Computed values

crystal & symmetry & system & theory & remark & result & expt. \\
\hline
BaPb2Te3 (barium lead telluride) & P-3m1, trigonal & - & revTPSS & - & direction-averaged hole mass m_h (harmonic mean) 0.333 m0 & - \\
Ca2AuBi & Fm-3m & - & SOGGA & - & volume per atom 26.0 Å^3/atom & - \\
Pb2GeSe2Te & P3m1, trigonal & - & CAM-B3LYP & doubtful: it relaxed to a cell whose proportions differ from the given one's by over 8% & computed electronic band gap 3.27 eV & - \\
Mg2Hg2SSe3 & P3m1, trigonal & - & LDA+SOC & - & min. optical phonon freq. at Γ (imag. as negative) 21.10 cm⁻¹ & - \\
TiO2-II & Pbcn, orthorhombic & uniaxial strain ∥ [010]: -1.2% & r2SCAN & - & static dielectric constant κ 65.4 & unstrained TiO2 (rutile, P42/mnm): static permittivity 85 (ceramic) \\
LaCuIn3 intermetallic & Fmm2, orthorhombic & - & HISS+SOC & - & N(E) within ~0.4 eV of E_F 0.249 states/eV per atom & - \\
TiHfSb (titanium hafnium antimonide) & I4mm, tetragonal & lattice fixed to that of TiNbSb & PBEsol & - & phonon-limited basal-plane resistivity at 300 K 47.59 micro-ohm cm; c-axis ρ_e-ph at 300 K 23.69 micro-ohm cm; electron-phonon coupling strength λ 0.380; electronic mean free path ℓ at 300 K 3.989 nm & - \\
HfZrMoCu intermetallic & F-43m, cubic & lattice fixed to that of HfZrMoIr & PET-OMat-S (machine-learned potential) & without LO-TO splitting & top zone-centre optical mode 190 cm⁻¹ & - \\
scheelite-type BaWO4 & I41/a & -2% biaxial strain in the (001) plane & PBEsol & - & min. optical phonon freq. at Γ (imag. as negative) 54.47 cm⁻¹; one-third of the trace of the high-frequency dielectric tensor 3.582; polarization-averaged long-wavelength refractive index 1.893; Δn (n_e − n_o) 0.004 & unstrained BaWO4 (tetragonal, I41/a): refractive index 1.84 (at 1064 nm) \\
K2Zn2STe2 & C2/m, monoclinic & - & PBEsol & - & conduction-band effective mass 0.30 m0 & - \\
CsKH2S2 & Pm, monoclinic & biaxial ε_∥ = -2%, (100) plane & PBEsol & - & volume per atom 26.0 Å^3/atom & - \\
ZnInGa3 & Cm & - & PBEsol & - & a-axis length 5.766 Å; cell length b 5.769 Å; lattice parameter c 6.413 Å; ρ 6.768 g/cm^3; mean distance to the closest neighbouring atom 2.636 Å; angle between the a and c axes of the conventional cell 116.4 ° & - \\
CuCN & R3m & - & HSE06+D3 & - & volume per atom 18.4 Å^3/atom & - \\
TaNb5C6 & P-6 & - & LDA & - & N(E) within ~0.4 eV of E_F 0.549 states/eV per atom & - \\
Al5Ge (aluminum germanide) & Cmmm, orthorhombic & - & PBEsol & without LO-TO splitting & top zone-centre optical mode 306 cm⁻¹ & - \\
W4MoC5 (tungsten molybdenum carbide) & P-6m2, hexagonal & - & HSE06 & - & N(E) within ~0.2 eV of E_F 0.103 states/eV per atom & - \\
Mo3Ag & P2/m & - & EAM (force field) & - & volume per atom 16.4 Å^3/atom & - \\
LaZnGa intermetallic & Imm2, orthorhombic & - & r2SCAN & doubtful & electron-phonon coupling strength λ 0.250; electronic mean free path ℓ at 300 K 7.953 nm & - \\
Ta2GaC MAX phase & P63/mmc & +1.2% biaxial strain in the (0001) plane & PBEsol & - & computed electronic band gap 0.00 eV & - \\
Pb3SnS4 (lead tin sulfide) & R-3m, rhombohedral & biaxial ε_∥ = +1.2%, (0001) plane & SevenNet-0 (machine-learned potential) & without LO-TO splitting & top zone-centre optical mode 229 cm⁻¹ & - \\
Mn2Ga2Ge (manganese gallium germanide) & P-3m1, trigonal & - & SevenNet-0 (machine-learned potential) & - & min. optical phonon freq. at Γ (imag. as negative) 84.68 cm⁻¹ & - \\
VNbN2 (vanadium niobium nitride) & Pmm2, orthorhombic & - & r2SCAN & - & enthalpy of formation -1.27 eV per atom & - \\
MoNb6In intermetallic & Pm-3, cubic & - & PBEsol & - & incompressibility 188 GPa & - \\
KRb2VO4 (potassium rubidium vanadium oxide) & I-42m, tetragonal & 2.5 GPa & PBEsol & - & volume per atom 18.8 Å^3/atom & - \\
Al5P4As & Imm2, orthorhombic & - & r2SCAN & - & longest Al bond length in the first coordination shell 2.446 Å & - \\
InAl4GaN6 & Cm & - & HSE12s & - & computed electronic band gap 4.26 eV & - \\
CuTaN2 (copper tantalum nitride) & R-3m, rhombohedral & - & r2SCAN & - & ρ 10.56 g/cm^3; mean distance to the closest neighbouring atom 2.159 Å; a-axis length 3.137 Å; lattice parameter c 15.09 Å; average distance from the Cu site to its 6 nearest neighbors 2.311 Å & a = 3.136, c = 17.438 Å (powder) \\
Nb3As (niobium arsenide) & Pm-3n, cubic & - & HSE06 & - & enthalpy of formation -0.51 eV per atom & - \\
antiperovskite Gd3AlC & - & - & PBEsol+SOC & - & N(E) within ~0.2 eV of E_F 0.536 states/eV per atom; largest on-site spin moment 6.785 μ_B; maximum absolute local orbital moment 0.027 μ_B & - \\
Sc3AlN4 (scandium aluminum nitride) & I4/mmm, tetragonal & biaxial ε_∥ = -0.5%, (001) plane & PBEsol & - & E_strain 0.829 meV atom⁻¹; ⟨σ_∥⟩ (tension positive) -2.301 GPa & - \\
AlHf4N4 (aluminum hafnium nitride) & I4/m, tetragonal & 4 GPa & PBEsol & - & computed electronic band gap 0.00 eV & - \\
Ba2Cu2Cd2S5 (barium copper cadmium sulfide) & C2/m, monoclinic & uniaxial strain ∥ [001]: -2% & r2SCAN & - & static dielectric constant κ 14.2 & - \\